According to GGA-PBE, Au (Im-3m) has a lattice constant a of 3.316 Å, a calculated density of 17.95 g/cm3 and an avg. NN distance r<sub>NN</sub> of 2.871 Å. In experiments on Au (native gold, Fm-3m), the density is 19.3 g/cm³.
At the GGA-PBE level, CrNbP (Pnma) shows a calculated band gap E<sub>g</sub> of 0.00 eV.
At the GGA-PBEsol level, WTa (Pm-3m) shows a ΔH<sub>f</sub> of -0.10 eV atom⁻¹.
At the DFT-LDA level, ZnMgCl<sub>4</sub> (C2/m) (biaxially strained by +3.6% in the (100) plane, cell otherwise fixed) shows a m<sub>e</sub>* of 0.41 m₀.
According to GGA-PBE, KAgSeO6 (P312) (at 12 GPa) has a calculated density of 4.663 g/cm3 and an avg. NN distance r<sub>NN</sub> of 1.893 Å.
At the r2SCAN meta-GGA level, AuScSi (P-6m2) ((0001)-plane biaxial strain: -0.5%) shows a lattice constant a of 4.202 Å, a lattice parameter c of 6.907 Å, a calculated density of 8.491 g/cm3, an avg. NN distance r<sub>NN</sub> of 2.601 Å, a shortest Si–X distance (X in the first shell) of 2.489 Å and a longest Si–neighbour distance in the first coordination sphere of 3.171 Å. When unstrained AuScSi (P-6m2) is measured, a = 4.212 Å (single crystal, single-crystal diffractometry).
At the GGA-PBE level, cubic TiBaO<sub>3</sub> (Pm-3m) ((111)-plane biaxial strain: -3%) shows a calculated lowest direct band-gap energy E<sub>dir</sub> of 1.730 eV. Experimentally, unstrained TiBaO3 (Pm-3m) has a band gap of 3.41 eV (thermal gap from high-temperature equilibrium conductivity (above 600 C), conductivity minimum vs PO2).
At the GGA-PBE level, Zr<sub>2</sub>HfGeS<sub>8</sub> (Pmm2) shows a near-Fermi-level density of states (DOS, window half-width ≈ 0.4 eV) of 0.350 states/eV per atom.
According to GGA-PBEsol, FeCo (Cm) (uniaxially strained by +2.4% along [100]) has a volume per atom of 11.0 Å^3/atom. In the lab, unstrained FeCo (Pm-3m) shows a volume of 11.66 Å³/atom (diffraction).
According to WC, CuCo (Pm-3m) has a magnetic moment of 0.74 μ_B/atom.
According to GFN1-xTB (tight binding), SnSi<sub>3</sub> (P3m1) (uniaxially strained by -0.8% along [11-20]) (remark: without LO-TO splitting) has a maximum zone-center phonon frequency (no LO-TO splitting) of 449 cm⁻¹.
According to GGA-PBEsol, a freestanding sheet of WNbTe₄ has a workfunction of 5.00 eV.
At the MS2 level, Al<sub>2</sub>YLuO<sub>6</sub> (R32) (under 6 GPa pressure) shows a calculated lowest direct band-gap energy E<sub>dir</sub> of 5.749 eV.
According to GGA-PBEsol, Fe3NiO4 (Pmmm) (-1% biaxial strain in the (001) plane) (remark: doubtful) has a magnetic moment of 1.74 μ_B/atom.
According to GGA-PBE, LiK<sub>5</sub>Se<sub>3</sub> (P-62m) (remark: doubtful: the cell is unstable against strain in DFT) has an elastic stiffness constant C<sub>11</sub> of 25.73 GPa, an elastic stiffness constant C<sub>12</sub> of 21.71 GPa, an elastic stiffness constant C<sub>13</sub> of 0.84 GPa, an elastic stiffness constant C<sub>33</sub> of 24.08 GPa and an elastic stiffness constant C<sub>44</sub> of -7.27 GPa.
At the r2SCAN meta-GGA level, SnHfGe<sub>4</sub>Si<sub>2</sub>O<sub>16</sub> (Cm) ((100)-plane biaxial strain: -1%) shows a lattice constant a of 8.974 Å, a b-axis lattice constant of 5.761 Å, a lattice parameter c of 9.863 Å, a calculated density of 6.532 g/cm3, an avg. NN distance r<sub>NN</sub> of 1.851 Å and a shortest Ge–X distance (X in the first shell) of 1.872 Å.